Calculated properties

K2AlH5 (space group P4/mmm)
functional: r2SCAN, harmonic
r2SCAN frequency of the lowest optical mode at Γ (negative values denote imaginary frequencies): 104 cm^-1
r2SCAN maximum zone-center phonon frequency without the nonanalytic correction: 1516 cm^-1
r2SCAN minimum phonon frequency ω<sub>min</sub> over cell-doubling modes (< 0 if imaginary): 35 cm^-1
r²SCAN minimum phonon frequency (negative if imaginary, otherwise set to 0): 0 cm^-1
maximum phonon frequency (r2SCAN): 1691 cm^-1
⟨ω<sub>ph</sub>⟩ (r2SCAN): 670 cm^-1

LiBe3O2F3 (space group I-4m2)
functional: HSE06 hybrid DFT
calculated band gap E<sub>g</sub>: 8.4 eV

CoSbSe (space group Pmn21)
functional: HSE06 hybrid DFT
calculated band gap E<sub>g</sub>: 0.3 eV

Co<sub>3</sub>Mn<sub>4</sub>S<sub>6</sub>Br<sub>2</sub> (space group P-4m2)
functional: r2SCAN+rVV10
max. atomic moment: 4.14 Bohr magnetons
saturation magnetization: 0.00 T
FM stabilisation energy against the most favourable competing order: -197.8 meV per magnetic atom

CoRuP (space group Pnma)
functional: r2SCAN+rVV10
density ρ: 9.18 g cm⁻³
cohesive energy E<sub>c</sub>: 5.59 eV atom⁻¹
Fermi-level density of states: 0.518 per eV per atom

LiPbF<sub>3</sub> (space group P4mm)
functional: r2SCAN+rVV10
density ρ: 7.64 g cm⁻³
energy relative to competing phases: 7 meV/atom
cohesive energy E<sub>c</sub>: 4.30 eV atom⁻¹

K<sub>2</sub>GeO<sub>2</sub>F<sub>2</sub> (space group I4/mmm)
functional: r2SCAN meta-GGA
total magnetic moment per atom: 0.0 μB/atom

defect stannite ZnGa<sub>2</sub>Se<sub>4</sub> (space group I-42m)
functional: HSEsol
calculated band gap E<sub>g</sub>: 2.1 eV
observed: band gap 2.32 eV (defective stannite, single crystal, 298 K, optical absorption)

Li<sub>2</sub>EuCd (space group Fm-3m)
functional: r2SCAN meta-GGA
atomic volume: 24 A^3/atom

Mn<sub>4</sub>FePt (space group Cmmm)
functional: r2SCAN meta-GGA
E<sub>f</sub>: -0.2 eV atom⁻¹

Mo6ReMn (space group I4/mmm)
functional: r2SCAN meta-GGA
energy relative to competing phases: 41 meV/atom

Gd<sub>3</sub>Re<sub>2</sub>B<sub>10</sub> (space group P2/m)
functional: DFT (PBE)
rigidity modulus: 173 GPa
Young's modulus: 405 GPa